Benchmark for KCaCO3F (P-6m2)

### Lattice constant c
| source | value | notes |
|---|---|---|
| r²SCAN | 4.468 Å | calculated |
| GGA-PBE | 4.502 Å | calculated |
| GGA-PBEsol | 4.432 Å | calculated |
| HSE | 4.481 Å | calculated |
| measured | 4.455 Å | - |
| measured | 4.455 Å | 295 K, diffraction |

### Volume
| source | value | notes |
|---|---|---|
| WC | 14.14 Å³/atom | calculated |
| r²SCAN | 14.23 Å³/atom | calculated |
| PET-OMAD-S+D3(BJ) (machine-learned potential) | 13.75 Å³/atom | calculated |
| GGA-PBE | 14.83 Å³/atom | calculated |
| HSE | 14.46 Å³/atom | calculated |
| GGA-PBEsol | 14.17 Å³/atom | calculated |
| vdW-DF-cx | 14.25 Å³/atom | calculated |
| SevenNet-0+D3(BJ) (machine-learned potential) | 14.49 Å³/atom | calculated |
| SevenNet-0 (machine-learned potential) | 14.92 Å³/atom | calculated |
| MACE-MPA-0 (machine-learned potential) | 14.94 Å³/atom | calculated |
| PBE+D3(BJ) | 14.36 Å³/atom | calculated |
| SevenNet-l3i5 (machine-learned potential) | 14.88 Å³/atom | calculated |
| r2SCAN+D3(BJ)-ATM | 14.08 Å³/atom | calculated |
| revPBE+D3(BJ) | 14.69 Å³/atom | calculated |
| measured | 14.34 Å³/atom | 295 K, diffraction |
| measured | 14.32 Å³/atom | 293 K, diffraction |

### Lattice constant a
| source | value | notes |
|---|---|---|
| GGA-PBEsol | 5.067 Å | calculated |
| GGA-PBE | 5.16 Å | calculated |
| HSE | 5.119 Å | calculated |
| r²SCAN | 5.086 Å | calculated |
| measured | 5.101 Å | 295 K, diffraction |
| measured | 5.097 Å | - |